Simulation summary

Ag2HgSiSe3Te (Cm), +0.75% biaxial strain in the (010) plane | HSE12s | calculated band gap 0.82 eV
AgNi (Pmma), no spin | DFT (LDA) | D(E) averaged from about 0.4 eV below to about 0.4 eV above E$_F$ 1.726 states/eV per atom
Be$_2$HgSe$_3$TeZn (Cm), -1.6% biaxial strain in the (001) plane | hybrid DFT (HSE06) | calculated band gap 1.51 eV
CeFTe (P6$_3$/mmc) | DFT (r2SCAN) | net spin moment 0.33 μB per atom
C$_8$H$_5$BrN$_2$O$_6$ (P-1) | HISS+SOC | calculated band gap 4.09 eV
lithium hexafluoroplatinate(IV) (Fm-3m) | DFT-PBEsol | heat of formation -1.87 eV per atom
C$_6$H$_8$N$_2$O$_2$ (P2$_1$/c) | DFT (LDA) | calculated band gap 2.27 eV
KH2PO3Se (Cm) | DFT (r2SCAN) | avg. 1NN shell distance (Se site) 2.127 angstrom
FeO$_2$Zn (Pmmm) | DFT-PBEsol | heat of formation -1.05 eV per atom
Cd$_5$S$_2$Te$_4$Zn (Cm), +3% biaxial strain in the (001) plane, other dimensions held | MN15 | calculated direct band gap 2.044 eV
Al$_4$La$_2$MgZn$_3$ (P-4m2) | PET-OMAD-S (machine-learned potential) (remark: without LO-TO splitting) | maximum zone-center phonon frequency (no LO-TO splitting) 327 1/cm
InAl5As5Sb (Cm), on the lattice of InAl5P5Sb | DFT (r2SCAN) | average nearest-neighbor distance ⟨d$_{NN}$⟩ 2.412 angstrom | avg. NN distance at the As site (4 neighbors) 2.432 angstrom
YGaF6 (Fm-3m) | AM05 | bulk modulus 89 GPa
CuH$_6$IrLi$_2$ (P-3m1) | DSH | calculated direct band gap 4.432 eV
AsSb$_2$Te$_4$ (R-3m) | r²SCAN+rVV10 | volume 30.3 Å³/atom
Cr$_2$Cu$_2$S$_5$Sr$_2$Te (Pm), on the lattice of Ba2Cu2Cr2TeS5 | DFT-PBEsol | bulk modulus 46 GPa
Hg$_3$Mg$_2$Si$_4$Sr$_2$Zn (Pm) | DFT-PBEsol | calculated density 6.532 g cm⁻³ | average nearest-neighbor distance ⟨d$_{NN}$⟩ 2.692 angstrom
Lu4CGa2 (I4/mmm) | mBEEF | volume 21.6 Å³/atom
TiWNiCu (Pm) | r²SCAN+rVV10 | D(E) averaged from about 0.2 eV below to about 0.2 eV above E$_F$ 0.616 states/eV per atom
Pb$_7$SiSn$_2$ (Cm), at 2 GPa | DFT (r2SCAN) | unit cell dimension a 24.32 angstrom | b 4.658 angstrom | lattice constant c 6.609 angstrom | calculated density 7.907 g cm⁻³ | average nearest-neighbor distance ⟨d$_{NN}$⟩ 2.804 angstrom | minimum first-shell distance around Pb 2.646 angstrom
AgLaO$_4$Ti (P4/nmm), at 9 GPa | PET-OMAD-S (machine-learned potential) | volume 12.4 Å³/atom; vs experiment: AgLaO4Ti (P4/nmm) at ambient pressure: volume 13.31 Å³/atom (diffraction)
At$_3$Bi (R-3) | rev-vdW-DF2 | volume 45.4 Å³/atom
Pb$_4$Se$_3$Te (P2/c) | DFT-PBEsol | calculated density 8.349 g cm⁻³ | average nearest-neighbor distance ⟨d$_{NN}$⟩ 3.040 angstrom | unit cell dimension a 7.582 angstrom | b 8.757 angstrom | lattice constant c 7.583 angstrom | conventional unit-cell parameter β 109.5 deg
Pt3Ni (P4/mmm) | AM05 | net spin moment 0.37 μB per atom